First-principles data

1. TiNi₇ in P6̄m2: MEAM (force field) (remark: without LO-TO splitting) highest phonon wavenumber at q = 0 (without LO–TO splitting) 345 cm-1
2. bcc elemental iron in Im3̄m, uniaxial [111] strain of -1.6%: LDA+SOC net spin moment 2.0 Bohr magnetons per atom [experiment: unstrained Fe (Im-3m): saturation moment per atom 2.22 μB (magnetization)]
3. Cu₂TiS₃ in Cc: HSE06 calculated bandgap 1.3 eV
4. CrInTe₄ in P2/m, uniaxial [010] strain of -4.5%: PBEsol length of lattice vector a 5.879 angstrom, lattice parameter b 3.690 angstrom, length of lattice vector c 7.478 angstrom, calculated density 7.008 g/cm³, mean nearest-neighbour (NN) spacing 2.688 angstrom, shortest Te nearest-neighbour distance 2.619 angstrom
5. AlCo3 in Pm-3m: HSE06 calculated bandgap 0.0 eV
6. Mg₂PN₃ in Cmc2₁: GAM calculated smallest valence-to-conduction band gap at the same k-point 4.657 eV
7. Ta2NbN3 in P-6, +1.5% biaxial strain in the (0001) plane, other dimensions held: r²SCAN near-Fermi-level density of states (DOS, window half-width ≈ 0.2 eV) 0.100 states/eV per atom, energy relative to the unstrained structure 11.19 meV per atom, direction-averaged in-plane stress σip (positive for tension) 10.45 GPa
8. V₅Te₈ in C2/m: PBEsol net spin moment 0.6 Bohr magnetons per atom
9. ordered Hg₀.₇₅Zn₀.₂₅S in P4̄3m, ordered, space group P4̄2m: HSEsol calculated bandgap 0.9 eV
10. CsKNa₂Mg₄As₄ in I4mm: PBEsol hole effective mass mh* harmonically averaged over directions 0.605 m0
11. Ca₂TaPt₄Si₃ in P4̄m2: MS2 calculated bandgap 0.0 eV
12. SnPt₄Te₁₀ in C2/m, under 3 GPa: LDA near-Fermi-level density of states (DOS, window half-width ≈ 0.4 eV) 0.387 states/eV per atom
13. Lu₂Cu₂S₅ in P4₂/m: PBEsol near-Fermi-level density of states (DOS, window half-width ≈ 0.4 eV) 0.301 states/eV per atom
14. MoW₆Al in R3̄m: HSE06 E_form 0.0 eV per atom
15. C₆H₆N₂OS₂ in P2₁, under 2 GPa: r²SCAN+D3(BJ) volume per atom 10 Å^3/atom [experiment: C6H6N2OS2 (P21) at ambient pressure: volume 11.79 Å³/atom (203 K, diffraction)]
16. Mg2HfGeO6 in R3, +1.2% uniaxial strain along [0001]: SCAN calculated smallest valence-to-conduction band gap at the same k-point 4.756 eV